DFT results

crystal; space group; case; method; remark; result; experiment
Ti2CdSi; I4/mmm; -; r²SCAN; -; "DOS within ~0.4 eV of E_F 0.682 states/eV per atom; configurational energy (Pmmm ordering taken as zero) 6.605 meV atom⁻¹"; -
Nb2W2SSe7; Pm; -1% biaxial strain in the (001) plane; PBE+D3(BJ); -; "DOS within ~0.4 eV of E_F 0.450 states/eV per atom; strain energy 2.928 meV atom⁻¹; direction-averaged in-plane stress σ_ip (positive for tension) -2.241 GPa"; -
ordered Ni2Ge0.75Si0.25; Pmm2, orthorhombic; +1.5% uniaxial deformation along [010], cell otherwise fixed; PBEsol; -; "DOS within ~0.4 eV of E_F 0.558 states/eV per atom; strain energy 2.442 meV atom⁻¹; uniaxial tensile stress (negative in compression) 4.543 GPa"; -
HfTa2C3; I4/mmm, tetragonal; -; rSCAN; -; DOS within ~0.4 eV of E_F 0.268 states/eV per atom; -
HfTa4NbC6; P3m1; -; r²SCAN; -; DOS within ~0.4 eV of E_F 0.292 states/eV per atom; -
TaSiC2; P3m1, trigonal; -; PBEsol; -; DOS within ~0.4 eV of E_F 0.306 states/eV per atom; -
β-Fe2PO5; I41/amd; at 10 GPa; r²SCAN; -; "DOS within ~0.4 eV of E_F 0.140 states/eV per atom; maximum site-projected spin moment 3.879 μB"; Fe2PO5 (Pnma) at ambient pressure: ordered moment 4.22 μB (for Fe, the larger of two iron sites, at 12.1 K)
Mo3ReS8; P-6m2, hexagonal; -4.5% uniaxial deformation along [1-100], cell otherwise fixed; GFN1-xTB (tight binding); doubtful: it relaxed to a cell whose proportions differ from the given one's by over 8%; "DOS within ~0.4 eV of E_F 0.218 states/eV per atom; strain energy 16.32 meV atom⁻¹; uniaxial tensile stress (negative in compression) -6.715 GPa"; -
TiMoSe2Te2; Pm; at 1.5 GPa; LDA; -; DOS within ~0.4 eV of E_F 0.640 states/eV per atom; -
WMoSe2Te2; Pm, monoclinic; -; PBE; -; DOS within ~0.4 eV of E_F 0.306 states/eV per atom; -
TiV2NbO8; Pm, monoclinic; -; r²SCAN; -; "DOS within ~0.4 eV of E_F 0.217 states/eV per atom; spin polarization near the Fermi level 96.59 %; maximum site-projected spin moment 1.407 μB"; -
NbW2MoS8; P3m1, trigonal; under biaxial strain of -1% in the (0001) plane; PBE+D3(BJ); -; "DOS within ~0.4 eV of E_F 0.188 states/eV per atom; strain energy 3.367 meV atom⁻¹; direction-averaged in-plane stress σ_ip (positive for tension) -2.928 GPa"; -